Within PBEsol, ZrPtGe in F-43m is found to have a volume of 19.2 Å³/atom. Experimentally, ZrPtGe (Pnma) has a volume of 16.91 Å³/atom (295 K, diffraction).
Within r2SCAN, rock-salt HfN in Fm-3m is found to have a volume of 11.5 Å³/atom. When HfN (Fm-3m) is measured, the volume is 11.53 Å³/atom (diffraction).
Within PET-MAD-S 1.6 (machine-learned potential), In₂GaAlAs₂P₂ in Pm (2 + 2 superlattice) is found to have a volume of 24.2 Å³/atom.
HfZrGeSiS₂ in P4̄m2 (2 + 2 superlattice) was studied in PET-OMat-S (machine-learned potential), where its volume equals 17.3 Å³/atom.